Computed values

formula & symmetry & system & functional & result & experimental value \\
\hline
rhombohedral ordered Mg₀.₅Cd₀.₅Te & R3m & - & Boltzmann equation in r²SCAN & share of the lattice thermal conductivity that is tunnelling between modes at 300 K by the Boltzmann equation in r2SCAN 1.00 %; ratio of the best direction's lattice thermal conductivity to the worst's at 300 K by the Boltzmann equation in r2SCAN 1.20; lattice thermal conductivity in its worst direction at 300 K by the Boltzmann equation in r2SCAN 5.67 W/(m K); mean width of the phonons, as a share of their frequency, at 300 K by the Boltzmann equation in r2SCAN 1.20 %; mean lattice thermal conductivity in r2SCAN at 300 K 6.4 W/(m K) & - \\
monoclinic Mg₂ZnTe₃ & Cc & - & AMSET without the carriers' screening of phonons (r²SCAN's bands fitted to HSE06's, with spin-orbit coupling) & share of polar phonons in the pure crystal's scattering of holes at 900 K 92 %; ratio of the best axis's peak power factor with holes at 900 K by AMSET to the worst axis's at that doping 1.1; peak power factor with holes at 900 K by AMSET along the best axis 11.3 μW/(cm K²); conductivity with 10¹⁹ holes per cm³ at 900 K by AMSET 12 S/cm; mobility with 10¹⁹ holes per cm³ at 900 K by AMSET 7 cm²/(V s) & - \\
monoclinic Ag₂CdGeTe₂Se₂ & C2 & (100) facet & r²SCAN+rVV10 & surface energy 0.33 J/m2 & - \\
rhombohedral Ta₂MnAl₃ & R3̄m & (123̄2) facet & DFT-r2SCAN & surface energy 2.29 J/m2 & - \\
AlSe4Cl4 & Pca21 & - & DFT-HSE06 & calculated band gap 1.96 eV & - \\
Sr2MnO4 & I4/mmm & - & DFT-r2SCAN & density 5.47 g/cm³; energy above competing phases -5 meV/atom; cohesive energy 5.36 eV/atom & - \\
triclinic InAsSe & P1̄ & - & r²SCAN+rVV10 & shear modulus 15 GPa; Young's modulus 39 GPa & - \\
orthorhombic CsYHgSe₃ & Cmcm & - & HSEsol & static permittivity 12.6 & - \\
tetragonal Na₂ZnSiTe₄ & I4̄2m & temperature: 300 & Boltzmann equation in PBEsol & mean lattice thermal conductivity at 300 K by the Boltzmann equation in PBEsol 0.70 W/(m K); lattice thermal conductivity in its worst direction at 300 K by the Boltzmann equation in PBEsol 0.46 W/(m K); ratio of the best direction's lattice thermal conductivity to the worst's at 300 K by the Boltzmann equation in PBEsol 2.64; mean width of the phonons, as a share of their frequency, at 300 K by the Boltzmann equation in PBEsol 6.58 %; share of the lattice thermal conductivity that is tunnelling between modes at 300 K by the Boltzmann equation in PBEsol 16.96 % & - \\
hexagonal Hf₉W₄Co & P6₃/mmc & - & DFT-r2SCAN & bulk modulus 154 GPa & - \\
monoclinic gallium(III) telluride & Cc & - & Boltzmann equation in r²SCAN & share of the lattice thermal conductivity that is tunnelling between modes at 300 K by the Boltzmann equation in r2SCAN 1.80 %; ratio of the best direction's lattice thermal conductivity to the worst's at 300 K by the Boltzmann equation in r2SCAN 1.42; lattice thermal conductivity in its worst direction at 300 K by the Boltzmann equation in r2SCAN 2.68 W/(m K); mean width of the phonons, as a share of their frequency, at 300 K by the Boltzmann equation in r2SCAN 1.10 %; mean lattice thermal conductivity at 300 K by the Boltzmann equation in r2SCAN 3.26 W/(m K); mean lattice thermal conductivity in r2SCAN at 300 K in grains of 20 nm 1.01 W/(m K) & Ga2Te3 (α, F-43m): thermal conductivity 0.47 W/(m K) (300 K) \\
tetragonal Mg₂MnF₆ & P4₂/mnm & - & r²SCAN+U & bulk modulus 102 GPa & - \\
orthorhombic Cr₃B₄ & Immm & no spin & DFT-r2SCAN & shear modulus 229 GPa; Young's modulus 552 GPa & - \\
Gd2ReO5 & P4/n & - & DFT-HSE06 & calculated band gap 2.05 eV & - \\
monoclinic Sr₃TiTa₄O₁₅ & Pc & - & DFT-r2SCAN & energy of formation -3.30 eV/atom & - \\
oldhamite (calcium sulfide) & - & - & DFT-HSE06 & volume 23.1 Å³/atom & volume 23.03 Å³/atom (diffraction) \\